Simulation summary

Cr<sub>2</sub>PtO<sub>8</sub> [No. 147] / r²SCAN+rVV10 / ΔE<sub>f</sub> -1.4 eV per atom
CuCsTe<sub>3</sub> [No. 15] / hybrid DFT (HSE06) / ΔE<sub>f</sub> -0.5 eV per atom
LiEu2Al [P4/mmm] / r²SCAN+rVV10 / ΔE<sub>f</sub> -0.1 eV per atom
Ti<sub>3</sub>Ra<sub>4</sub>O<sub>10</sub> [No. 42] / DFT (r2SCAN) / ΔE<sub>f</sub> -3.2 eV per atom
VSn<sub>8</sub>Hf<sub>7</sub>F<sub>48</sub> [No. 139] / r²SCAN0 / ΔE<sub>f</sub> -3.4 eV per atom
SnNi<sub>2</sub>Tb<sub>2</sub> [No. 127] / r²SCAN+rVV10 / ΔE<sub>f</sub> -0.6 eV per atom
TaS<sub>3</sub> (tantalum trisulfide) [No. 12] / DFT (r2SCAN) / ΔE<sub>f</sub> -0.9 eV per atom
IrSi (iridium monosilicide) [No. 198] / DFT (r2SCAN) / ΔE<sub>f</sub> -0.6 eV per atom; vs measured: IrSi (Pnma): formation enthalpy -133.89 kJ/mol
Rb2CN2 [C2/m] / DFT (r2SCAN) / ΔE<sub>f</sub> -0.6 eV per atom
ordered Hg<sub>0.5</sub>Cd<sub>0.5</sub>Se<sub>0.5</sub>S<sub>0.5</sub> [No. 160] / r²SCAN+rVV10 / ΔE<sub>f</sub> -0.5 eV per atom
ferroelectric LiTaO3 [R3c] / DFT (r2SCAN) / ΔE<sub>f</sub> -2.9 eV per atom; vs measured: formation enthalpy -1416 kJ/mol, or -2.935 eV/atom (rhombohedral, powder, 298 K, oxide melt solution calorimetry with thermochemical cycle)
Ni<sub>12</sub>Co<sub>17</sub> [No. 217] / DFT (r2SCAN) / ΔE<sub>f</sub> 0.1 eV per atom
ZnAuCu<sub>4</sub> [No. 12] / DFT (r2SCAN) / ΔE<sub>f</sub> -0.1 eV per atom
Ca3Bi2O7 [Cmc21] / DFT (r2SCAN) / ΔE<sub>f</sub> -2.2 eV per atom
MgAu2Ga [P63/mmc] / DFT (r2SCAN) / ΔE<sub>f</sub> -0.4 eV per atom
Cu<sub>2</sub>ZnSiSe<sub>4</sub> (copper zinc silicon selenide) [No. 82] / HSE06+D3 / ΔE<sub>f</sub> -0.5 eV per atom